formula, symmetry, case, functional, remark, calculated band gap [eV], measured
GaAlSeS, -, two-dimensional crystal, HSE06+D3, -, 2.88, -
SrAuSnPb, Amm2, superlattice with a 1 + 1 repeat, WC, -, 0.00, -
NaRhSe₂, R-3m, -, r2SCAN, -, 0.89, -
HgAsP, Pbcm, superlattice with a 2 + 2 repeat, mBEEF, -, 0.00, -
ordered AgBr₀.₅I₀.₅, -, "two-dimensional crystal, bilayer, 180° twist, I above a hollow site", HSE06@PBE, -, 2.27, -
Zr₂TeSeS₂, Pm, superlattice with a 1 + 1 repeat, HSE06+D3(BJ), -, 0.23, -
CaLaTeSe, P4/mmm, superlattice with a 1 + 1 repeat, MVS, -, 0.00, -
AgCuAuI2Br2, P-4, 2 + 2 superlattice, GFN1-xTB (tight binding), doubtful: it relaxed to a cell whose proportions differ from the given one's by over 8%, 0.00, -
Sn4S2Se5Te, P3m1, -, HSE06+D3(BJ), -, 0.00, -
NbMo5, C2/m, -, PBEsol+DMFT, -, 0.00, -
CdAt₂, I-42d, -, HSE06, -, 2.54, -
TaTiSi₂, Pmc2₁, superlattice with a 2 + 2 repeat, HSE06, -, 0.00, -
YScTa₂Ir₄Sb₄, P2₁, superlattice with a 2 + 2 repeat, HSE06, -, 1.50, -
MoWIrCo, P4/mmm, 1 + 1 superlattice, LDA, -, 0.00, -
SrCu2O2, I41/amd, -, PBE0, -, 4.01, "band gap = 3.3 eV (tetragonal, direct)"
NaAgCdS2, P3m1, -, WC, -, 0.00, -
CoRuNiAl, P4/mmm, superlattice with a 2 + 2 repeat, PBEsol+DMFT, -, 0.00, -
YBiO₃, P3m1, superlattice with a 1 + 1 repeat, HSE06, -, 3.75, "YBiO3 (defective fluorite-type cubic, Fm-3m): smallest direct gap = 3.6 eV (film, spectroscopic ellipsometry and optical transmission)"
Ti₂ZnCdMg₄, P4/mmm, superlattice with a 1 + 1 repeat, HSE06, not the ground state, 0.00, -
Pt2CuAl3, Cmmm, -, rMS-RPBEl, -, 0.00, -
HfSSe, -, two-dimensional crystal, PBE0@PBE, -, 2.37, -
Cs6TeSe5, P31m, -, N12-SX, -, 1.92, -
HfSc₂Cu, P4/mmm, -, HSE06, -, 0.00, -
Ti₃Ag, Pm-3n, -, PBEsol, -, 0.00, -
titania-II, Pbcn, -, r2SCANh, -, 3.87, "TiO2 (Pbcn): band gap = 3.18 eV (powder, nanostructure, valence-loss EELS and UV-VIS diffuse reflectance)"
Fe₃CuBi₄Te₄, Pm, -, HSE06, not the ground state, 0.00, -
TaNb₂SiGe, Cmmm, superlattice with a 2 + 2 repeat, LDA, -, 0.00, -
germanium phosphide (GeP), -, "two-dimensional crystal, bilayer, parallel stacking, P over Ge", LDA, -, 0.22, -
MgGa2Se4, P-42m, -, PBEsol, -, 1.20, "MgGa2Se4 (defect chalcopyrite-like, tetragonal, I-4): band gap = 2.96 eV (powder, 300 K, UV-Vis-NIR diffuse reflectance)"
rutile-type zirconium dioxide, -, -, r2SCAN, -, 4.13, ZrO2 (phase not stated): band gap = 5.8 eV (indirect)
ordered PbSe₀.₅S₀.₅, P4/mmm, superlattice with a 3 + 3 repeat, HSE06, -, 0.76, "PbSe0.5S0.5 (alloy, Fm-3m): band gap = 0.33 eV (300 K)"
MnCrB4, P6/mmm, 2 + 2 superlattice, HSE06, -, 0.00, -